DFT results

## Pd4CoP (Cmcm)
r²SCAN results
site magnetic moment (max.): 2.21 μB
magnetic polarization J: 0.31 T
magnitude of the spin polarisation of the Fermi-level density of states: 2 %
lowest energy among non-FM spin configurations, referenced to FM: 18.5 meV per magnetic atom

## Ta2NiSr3O9 (P-3m1)
r2SCAN+U results
net magnetic moment μ: 0.00 μ_B/atom

## Be3Co2Lu (P6/mmm)
r²SCAN results
modulus of rigidity (G): 28 GPa
Young's modulus (Y): 78 GPa

## TlMnF4 (C2/c)
r2SCAN+U+rVV10 results
theoretical energy band gap: 1.91 eV

## Ba2Na2OTe2 (I4/mmm)
DD-RSH-CAM with spin-orbit coupling results
theoretical DD-RSH-CAM E_g(min. direct) − E_g(fundamental): 0.01 eV

## Ag2Na5Cl7 (I4/mmm)
r2SCAN+rVV10 results
formation energy with respect to competing phases: 3 meV/atom

## PtFeKF6 (F-43m)
r2SCAN+U results
net magnetic moment μ: 0.33 μ_B/atom

## LuAsO4 (lutetium arsenate) (I41/amd)
DD-r2SCANH with spin-orbit coupling results
smallest vertical gap relative to the band gap E_g, both from DD-r2SCANH: 0.00 eV

## PdF2 (R-3m)
r²SCAN results
formation energy: -1.18 eV/atom
lab value: PdF2 (phase not stated): formation enthalpy -468.6 kJ/mol (298.15 K)

## K3LaSb2 (I-42d)
r2SCAN+rVV10 results
formation energy: -0.78 eV/atom

## Ga2Nb2Ti4Hf (I4/mmm)
r²SCAN results
formation energy with respect to competing phases: 89 meV/atom
D(E_F): 1.06 per eV per atom

## SrCoH3 (Pm-3m), double counting: fixed, kelvin: 600
PBEsol+DMFT at 600 K with a fixed double counting, paramagnetic results
theoretical paramagnetic-phase band gap from dynamical mean-field theory: 0.3 eV
largest screened local moment along one axis from paramagnetic DMFT: 1.4 μB
largest DMFT instantaneous local moment m_inst along the spin quantisation axis: 1.67 μB

## CrReO5 (C2/c)
r2SCAN+rVV10 results
site magnetic moment (max.): 2.12 μB
magnetic polarization J: 0.36 T
magnitude of the spin polarisation of the Fermi-level density of states: 100 %
lowest energy among non-FM spin configurations, referenced to FM: 15 meV per magnetic atom

## ThIr5 (P6/mmm), compare: mixture
PBE results
V_atom (PBE): 17.91 A^3/atom
ΔE_f (PBE): -0.418 eV/atom
lab value: volume 17.51 Å³/atom (diffraction)

## Na2CoO3 (Cmc21)
a test of r2SCAN+U's magnetic order (no splitting calculated) results
HSE06-calculated average altermagnetic (AM) splitting of opposite-spin bands: 0.000 eV

## Mn3Ca2O8 (C2/m), transition: Curie
r2SCAN+U fit to orders, Monte Carlo results
Curie temperature from exchange parameters fitted to energies of magnetic configurations: 13 K

## Cs2Pb2S3 (I213)
r2SCAN+rVV10 results
net magnetic moment μ: 0.00 μ_B/atom

## Mg3Ag4Zn (I4/mmm)
r²SCAN results
net magnetic moment μ: 0.00 μ_B/atom

## PdSe2I6 (P-1)
HSE06 results
theoretical energy band gap: 1.39 eV

## Sc2Hf2Os2Cu (I4mm)
r²SCAN results
mass density: 11.73 g cm⁻³
atomisation energy per atom: 6.30 eV/atom
D(E_F): 0.49 per eV per atom

## MoTaBa2O6 (P42/mmc)
r²SCAN results
site magnetic moment (max.): 1.27 μB
magnetic polarization J: 0.00 T
magnitude of the spin polarisation of the Fermi-level density of states: 0.0 %

## Tc2MnSrO6 (Pmc21)
r2SCAN+U results
mass density: 6.21 g cm⁻³
formation energy with respect to competing phases: 48 meV/atom

## Rb3Fe4Cl12 (R-3)
r2SCAN+U+rVV10 results
mass density: 3.17 g cm⁻³

## NaLuSi2O8H4 (P1)
r2SCAN+rVV10 results
volume: 9.1 A^3/atom